{"compound": "Sc2In3BN6", "space_group": "P3m1", "method": "SevenNet-l3i5 (machine-learned potential)", "lowest optical phonon at the zone centre (negative if imaginary) [cm⁻¹]": -775.4}
{"compound": "Ga2S2Se", "space_group": "No. 166", "method": "HSE06+D3(BJ)", "remark": "doubtful: it includes the strain energy of another functional's geometry", "formation energy [eV/atom]": -0.69}
{"compound": "C4Cl3CoGeO4", "space_group": "No. 146", "system": "2 GPa", "method": "TASK", "computed band gap [eV]": 3.64}
{"compound": "Ag3La2SrZn3", "space_group": "No. 189", "method": "DFT-r2SCAN", "volume [Å³/atom]": 24.6}
{"compound": "Al2BGa2P5", "space_group": "No. 160", "system": "R3m ordered phase, 0% dissimilar pairs", "method": "GW (G0W0@r²SCAN)", "computed band gap [eV]": 1.60}
{"compound": "GePb2Si", "space_group": "No. 160", "method": "DFT-PBEsol", "volume [Å³/atom]": 30.4}
{"compound": "C3H7NO2", "space_group": "No. 2", "method": "HSE06+D3", "remark": "doubtful: two programs disagree under rVV10", "lattice constant c [Å]": 7.348}
{"compound": "Si3N", "space_group": "Cmmm", "system": "at 3 GPa", "method": "optPBE-vdW", "volume [Å³/atom]": 25.0}
{"compound": "PdSiTi", "space_group": "No. 62", "method": "HSE03", "computed band gap [eV]": 0.00}
{"compound": "C2CdSiTi4", "space_group": "No. 187", "method": "DFT-HSE06", "density of states within about 0.2 eV of the Fermi level [states/eV per atom]": 0.303}
{"compound": "Ag5Cr", "space_group": "No. 65", "system": "parallel spin alignment", "method": "MS-B86bl", "density of states within about 0.4 eV of the Fermi level [states/eV per atom]": 0.330, "spin polarisation near the Fermi level [%]": 2.25, "largest spin moment on one atom [μB]": 3.941}
{"compound": "NbNiSi3", "space_group": "Cmmm", "system": "+1.6% uniaxial strain along [001]", "method": "DFT-HSE06", "density of states within about 0.2 eV of the Fermi level [states/eV per atom]": 0.397, "energy relative to the unstrained cell [meV/atom]": 2.480, "uniaxial stress, positive in tension [GPa]": 3.575}
{"compound": "SrVI4", "space_group": "P2/m", "method": "r²SCAN+D3(BJ)", "density [g/cm³]": 4.639, "mean distance to the nearest neighbour [Å]": 2.964, "lattice constant a [Å]": 6.876, "lattice constant b [Å]": 4.336, "lattice constant c [Å]": 7.760, "β of the conventional cell [°]": 91.22}
{"compound": "Nd2FeCrO6", "space_group": "P4/mmm", "method": "DFT-PBEsol", "lattice constant a [Å]": 3.764, "lattice constant c [Å]": 7.630, "density [g/cm³]": 7.564, "mean distance to the nearest neighbour [Å]": 2.040}
{"compound": "InGa6As7", "space_group": "R3m", "method": "DFT-r2SCAN", "hole mass (harmonic mean over directions) [m_e]": 0.146}
{"compound": "C5Nb2Ta3", "space_group": "No. 71", "system": "+1.5% (010) biaxial strain", "method": "DFT-r2SCAN", "lattice constant a [Å]": 3.205, "lattice constant b [Å]": 4.454, "lattice constant c [Å]": 16.04, "density [g/cm³]": 11.44, "mean distance to the nearest neighbour [Å]": 2.227, "shortest distance from Nb to its first shell of neighbours [Å]": 2.227}
{"compound": "GeI3", "space_group": "No. 148", "system": "8 GPa", "method": "HSE06+D3", "change in volume [%]": -34.94}
{"compound": "AmO2", "space_group": "P42/mnm", "method": "AM05+U", "remark": "doubtful: so small a gap may close between the k-points", "computed band gap [eV]": 0.08}
{"compound": "Pt5S8Se2", "space_group": "No. 164", "system": "uniaxial strain ε = +2% along [1-100]", "method": "HSE06+D3", "lattice constant a [Å]": 3.613, "lattice constant c [Å]": 25.63, "density [g/cm³]": 8.065, "mean distance to the nearest neighbour [Å]": 2.398, "shortest distance from Pt to its first shell of neighbours [Å]": 2.379, "longest distance from Pt to its first shell of neighbours [Å]": 2.479}
{"compound": "CdAs2", "space_group": "I4122", "system": "+1.6% biaxial strain in the (100) plane, other dimensions held", "method": "GLLB-SC", "remark": "doubtful", "hole mass (harmonic mean over directions) [m_e]": 0.835, "experiment": "unstrained CdAs2 (I4122): hole mass 0.094 m_e (along c, cyclotron resonance)"}
{"compound": "NiO8PdSi2", "space_group": "No. 44", "method": "DFT-PBEsol", "volume [Å³/atom]": 8.7}
{"compound": "BiCaO6RaSc", "space_group": "No. 216", "method": "RS-DDH", "computed band gap [eV]": 4.06}
{"compound": "B4MoNb2Zr", "space_group": "No. 166", "system": "at the lattice parameters of ZrNb2MoC4", "method": "DFT-r2SCAN", "mean distance to the nearest neighbour [Å]": 2.237, "mean distance from the B site to its 6 nearest neighbours [Å]": 2.253}
{"compound": "Pd5SeY", "space_group": "No. 123", "method": "BEEF-vdW", "volume [Å³/atom]": 18.1}
{"compound": "BPd2Rh4Sc2", "space_group": "No. 139", "method": "DFT-PBEsol", "computed band gap [eV]": 0.00}
{"compound": "silver aluminum sulfide", "space_group": "No. 156", "system": "uniaxial strain ε = +1% along [11-20]", "method": "WC", "energy relative to the unstrained cell [meV/atom]": 0.582, "uniaxial stress, positive in tension [GPa]": 0.989}
{"compound": "B2Pt2Sr", "space_group": "No. 70", "method": "PET-OMat-S (machine-learned potential)", "lowest optical phonon at the zone centre (negative if imaginary) [cm⁻¹]": 45.27}
{"compound": "As4O7S", "space_group": "No. 2", "method": "r²SCAN+D3(BJ)", "longest distance from S to its first shell of neighbours [Å]": 2.018}
{"compound": "GaIn3Sb4", "space_group": "No. 121", "system": "uniaxial strain ε = -1% along [110]", "method": "DFT-r2SCAN", "volume [Å³/atom]": 33.4}
{"compound": "SrPtGe2", "space_group": "R-3m", "method": "r²SCAN+rVV10", "density of states within about 0.2 eV of the Fermi level [states/eV per atom]": 0.292, "mean Fermi velocity [10⁵ m/s]": 7.593}
{"compound": "stannous chloride", "space_group": "No. 164", "method": "r²SCAN+rVV10", "energy relative to the Pnma structure [meV/atom]": 100.4}
{"compound": "Ta4NbMo5", "space_group": "P4/mmm", "method": "DFT-PBEsol", "formation energy [eV/atom]": -0.18}